Computed values

r²SCAN+SOC gives MgHgZnSe3 (P3m1) a calculated widest gap near the Fermi level of 0.649 eV and a calculated gap between filled and empty levels of 0.649 eV.
hybrid DFT (HSE06) predicts that the neutral indium vacancy (4-fold site) in In2Ga4N5As (P3) (36-atom simulation cell) (remark: doubtful) has a calculated widest gap near the Fermi level of 0.586 eV.
hybrid DFT (HSE06) predicts that Pb2SSe (P4/mmm) has a calculated widest gap near the Fermi level of 0.781 eV and a calculated gap between filled and empty levels of 0.781 eV. When PbS0.5Se0.5 (alloy, Fm-3m) is measured, the band gap is 0.33 eV (300 K).
mBEEF predicts that a substitutional cadmium impurity at the aluminum site (next to 4 As) in Al4PAs3 (P-4m2) (1 out of 16) has a calculated widest gap near the Fermi level of 1.562 eV and a calculated gap between filled and empty levels of 0.000 eV.
hybrid DFT (HSE06) gives a substitutional strontium impurity at the cesium site in CsZn4P3 (P4/mmm) (1 out of 4) a calculated widest gap near the Fermi level of 0.405 eV and a calculated gap between filled and empty levels of 0.000 eV.
DD-RSH-CAM gives SrGeP2O8 (C2/m) a calculated widest gap near the Fermi level of 9.156 eV and a calculated gap between filled and empty levels of 9.156 eV.
GW (G₀W₀@r²SCAN) predicts that a substitutional rhenium impurity at the silicon site in chalcopyrite MgSiP2 (1 out of 8) (remark: doubtful) has a calculated widest gap near the Fermi level of 0.897 eV. Experiment gives undoped MgSiP2 (chalcopyrite, I-42d) a band gap of 2.34 eV (UV-vis-NIR transmittance).
hybrid DFT (HSE06) predicts that a substitutional thallium impurity at the tin site in Na2SnBr4 (Cmmm) (1 out of 4) has a calculated widest gap near the Fermi level of 2.027 eV, a calculated gap between filled and empty levels of 0.662 eV, a net spin moment of the cell of 1 μB and a largest spin moment on one atom of 0.275 μB.
hybrid DFT (HSE06) predicts that a substitutional rubidium impurity at the strontium site (6-fold site) in Sr2MoO5 (C2/m) (1 out of 8) has a calculated widest gap near the Fermi level of 2.151 eV, a calculated gap between filled and empty levels of 1.829 eV, a net spin moment of the cell of 1 μB and a largest spin moment on one atom of 0.912 μB.
DFT-PBEsol gives a sheet of SiP2 a calculated widest gap near the Fermi level of 1.320 eV and a calculated gap between filled and empty levels of 1.320 eV.
hybrid DFT (HSE06) gives In3Ga4Sb7 (P1) a calculated widest gap near the Fermi level of 0.426 eV and a calculated gap between filled and empty levels of 0.426 eV.
HISS+SOC gives InAsS (P2_1/m) (remark: doubtful: it relaxed to a cell whose proportions differ from the given one's by over 8%) a calculated widest gap near the Fermi level of 0.204 eV and a calculated gap between filled and empty levels of 0.204 eV.